Simulation summary

1. rock-salt BaS in Fm-3m: PET-OMat-S (machine-learned potential) mean atomic volume 33.7 A^3/atom [lab value: volume 32.58 Å³/atom (diffraction)]
2. HgZnS2 in P3m1: PBEsol mean atomic volume 22.2 A^3/atom
3. rhombohedral ordered In₀.₂₅Al₀.₇₅Sb in R3m, no. 160: LDA (remark: doubtful) electron effective mass 0.19 m0
4. cubic B₄PN₃ in P4̄3m, no. 215: PBE heat of formation -0.53 eV per atom
5. trigonal YGaN₂ in P3m1, no. 156: PBEsol modulus of rigidity (Hill average) 37.25 GPa, Young's modulus (Voigt–Reuss–Hill average) 102.0 GPa, elastic tensor component C11 188.1 GPa, elastic tensor component C12 91.75 GPa, elastic tensor component C13 106.7 GPa
6. tetragonal CdSc₂Se₄ in I4̄, no. 82: PBE0 computed E_gap 3.64 eV
7. rhombohedral ordered Sn₀.₂₅Si₀.₇₅ in R3m, no. 160, at the lattice parameters of GeSi₃: LDA computed E_gap 0.00 eV
8. trigonal InAl₂P₃ in P3m1, no. 156, at the lattice parameters of GaAl₂P₃: PBEsol computed E_gap 0.93 eV
9. zincblende GaP, (001) in-plane biaxial strain of -1.5%: PET-OMAD-S (machine-learned potential) mean atomic volume 19.8 A^3/atom [lab value: unstrained GaP (F-43m): volume 20.24 Å³/atom (diffraction)]
10. tetragonal ordered Hf₀.₅Zr₀.₅N in P4/mmm, no. 123: PBEsol longitudinal sound velocity vl (polycrystalline) 6.875 km/s, isotropic aggregate VS 3.968 km/s, θD from elastic constants 580.0 K
11. cubic Al in Fm3̄m, no. 225: r2SCAN density of electronic states g(E) within roughly 0.4 eV on either side of the Fermi level 0.374 states/eV per atom
12. tetragonal ZrTaGe₂ in P4/mmm, no. 123: MACE-MPA-0 (machine-learned potential) compression modulus 134 GPa
13. Pt in Fm-3m, +3% uniaxial strain along [110]: r2SCAN mean atomic volume 15.4 A^3/atom [lab value: unstrained Pt (Fm-3m): volume 15.08 Å³/atom (diffraction)]
14. AlTiCN in R3m, on the lattice of AlZrCN: r2SCAN computed E_gap 0.51 eV
15. CaNiF3 in Pm-3m: PBE density of electronic states g(E) within roughly 0.2 eV on either side of the Fermi level 0.434 states/eV per atom, degree of spin polarisation around EF -80.43 %, largest local spin magnetic moment μ_spin 1.176 Bohr magnetons
16. zinc-blende CdSe in F-43m, +2.4% biaxial strain in the (001) plane, other dimensions held: GLLB-SC computed min. direct gap 1.258 eV [lab value: unstrained CdSe (zincblende, F-43m): band gap 1.7 eV (300 K)]
17. Ga4SbP3 in P-43m: SCAN (remark: doubtful: it includes the strain energy of another functional's geometry) excess enthalpy over a mechanical mixture of F4̄3m GaSb and F4̄3m GaP 67.88 meV atom⁻¹
18. 8H-SiC in P63mc, started as P63mc (form 1): r2SCAN (remark: doubtful: it includes the strain energy of another functional's geometry) energy difference ΔE with respect to the zincblende phase -0.10 meV atom⁻¹
19. zincblende CuBr: PBEsol mh* (harmonic average over directions) 0.358 m0, modulus of rigidity (Hill average) 12.09 GPa, Young's modulus (Voigt–Reuss–Hill average) 33.81 GPa, elastic tensor component C11 64.35 GPa, elastic tensor component C12 51.11 GPa [lab value: hole mass 1.4 m_e, C11 43.5 GPa, C12 34.9 GPa]
20. L12 TiPt₃ in Pm3̄m, no. 221: r2SCAN mean Fermi speed 2.952 10⁵ m/s, direction-averaged ωp 2.539 eV, direction-averaged ρλ 35.79 10⁻¹⁶ Ω m²
21. AlB2-type YB₂, under uniaxial strain of +2% in the [112̄0] direction: MACE-MPA-0 (machine-learned potential) elastic strain energy 4.935 meV atom⁻¹, uniaxial stress (tension positive) 6.505 GPa
22. cubic TiC, P = 12 GPa: PET-OMAD-S (machine-learned potential) (remark: without LO-TO splitting) highest phonon wavenumber at q = 0 (without LO–TO splitting) 546 cm^-1
23. trigonal Zr₃MoAl₂N₂ in P3m1, no. 156: r2SCAN density of electronic states g(E) within roughly 0.2 eV on either side of the Fermi level 0.368 states/eV per atom
24. ScInN2 in P-4m2: PBEsol elastic tensor component C13 122.8 GPa, elastic tensor component C33 165.9 GPa, elastic tensor component C44 60.85 GPa, Poisson's ratio from the Hill-averaged bulk and shear moduli 0.359, longitudinal sound velocity vl (polycrystalline) 6.154 km/s, isotropic aggregate VS 2.887 km/s